{"compound": "rhombohedral InSc3Se3S3", "space_group": "R3, #146", "system": "2/2 SL", "method": "PET-OMat-S (machine-learned potential)", "volume [Å³/atom]": 23.4}
{"compound": "monoclinic Cu6PtNiIrCo", "space_group": "Pm, #6", "system": "1/1 SL", "method": "GGA-PBEsol", "volume [Å³/atom]": 11.9}
{"compound": "Zn2SeS", "space_group": "P4/nmm", "system": "4 + 4 superlattice", "method": "PET-OMAD-S (machine-learned potential)", "volume [Å³/atom]": 17.1}
{"compound": "orthorhombic Pd2MnGe", "space_group": "Cmcm, #63", "method": "GGA-PBEsol", "volume [Å³/atom]": 14.8}
{"compound": "tetragonal CrNbN", "space_group": "P4/nmm, #129", "method": "GGA-PBEsol", "volume [Å³/atom]": 10.9, "observed": "volume 11.36 Å³/atom (diffraction)"}
{"compound": "monoclinic In2Te", "space_group": "C2/m, #12", "method": "r²SCAN", "remark": "doubtful", "volume [Å³/atom]": 30.8}
{"compound": "Ti2SiGe", "space_group": "Pmc21", "system": "1 + 1 superlattice", "method": "MACE-MPA-0 (machine-learned potential)", "volume [Å³/atom]": 15.4}
{"compound": "Cr3Si-type Nb3Sb", "method": "OFR2", "volume [Å³/atom]": 18.1, "observed": "volume 18.24 Å³/atom (diffraction)"}